Calculated properties

## KBe2F5 (space group C2)
HSE results
calculated smallest valence-to-conduction band separation at the same k-point: 9.93 eV

## orthorhombic CaGeO3 perovskite
GGA-PBE results
volume: 10.8 Å³ per atom
experiment: volume = 10.32 Å³/atom (diffraction)

## Cr3O5 (space group C2/c, #15)
GGA-PBE results
magnetization M: 0.00 Bohr magnetons per atom

## AlN9 (space group R-3, #148)
DD-RSH-CAM results
calculated band gap: 7.45 eV

## SnTi5S4 (space group R-3m, #166)
GGA-PBE results
formation enthalpy: -1.19 eV per atom

## MnK2I4 (space group P2_1/m, #11)
r2SCAN+U+rVV10 results
largest local moment: 4.50 Bohr magnetons
net magnetization: 0.00 T
ferromagnetic stabilization energy relative to the lowest competing magnetic order: -1 meV per magnetic atom

## Cs2CrO3 (space group C2/m)
r2SCAN+U results
largest local moment: 1.41 Bohr magnetons
net magnetization: 0.00 T
ferromagnetic stabilization energy relative to the lowest competing magnetic order: -27 meV per magnetic atom

## Co8O9 (space group Cm, #8)
r2SCAN+U results
largest local moment: 2.73 Bohr magnetons
net magnetization: 0.00 T
ferromagnetic stabilization energy relative to the lowest competing magnetic order: -116 meV per magnetic atom